tetragonal Zr$_5$Ru$_4$In (space group P4/mmm) by DFT-PBEsol → incompressibility 161 GPa
tetragonal V$_2$CoNiSi$_2$ (space group P-4m2) by AM05 (remark: doubtful: it includes the strain energy of another functional's geometry) → E$_f$ -0.47 eV atom⁻¹
Hf4TiAl3 (space group Fmmm), +3% biaxial strain in the (001) plane by DFT-r2SCAN (remark: doubtful) → strain energy per atom 16.20 meV per atom
TiIr (space group P4/mmm), -0.8% uniaxial strain along [110] by r2SCAN+rVV10 → volume per atom 14.8 Å3/atom; vs expt.: unstrained TiIr (P4/mmm): volume = 15.21 Å³/atom (diffraction)
orthorhombic CuZn$_4$O$_5$ (space group Immm) by BEEF-vdW → net magnetization 0.10 Bohr magnetons per atom
Pb3Sn2CdS6 (space group C2/m) by DFT-PBEsol (remark: without LO-TO splitting) → ω$_{max}$(Γ) 235 cm-1
monoclinic LaYAg$_3$Zn (space group Cm) by DFT-PBEsol → near-Fermi-level density of states (DOS, window half-width ≈ 0.2 eV) 0.674 states/eV per atom
tetragonal Mn$_2$PtPdNi$_2$ (space group P4/mmm) by DFT-PBEsol (remark: without LO-TO splitting) → ω$_{max}$(Γ) 263 cm-1
NiCuAl2 (space group P4/mmm), +2% biaxial strain in the (001) plane by optB88-vdW → near-Fermi-level density of states (DOS, window half-width ≈ 0.2 eV) 0.247 states/eV per atom, ⟨v$_F$⟩ 9.158 10⁵ m/s, strain energy per atom 4.827 meV per atom, average of the two in-plane principal stresses (tension taken as positive) 3.078 GPa
IrPt (space group I41/amd) by DFT-PBEsol → incompressibility 338 GPa; vs expt.: Ir0.5Pt0.5 (fcc solid solution, Fm-3m): bulk modulus = 321 GPa (300 K, synchrotron XRD in diamond anvil cell)
triclinic Al$_5$GaN$_5$As (space group P1) by r2SCAN+D4+SOC → orientationally averaged effective hole mass (harmonic average) 0.758 m₀
orthorhombic MnCo$_8$Pt$_2$Pd (space group Amm2) by DFT-PBEsol → E$_f$ 0.00 eV atom⁻¹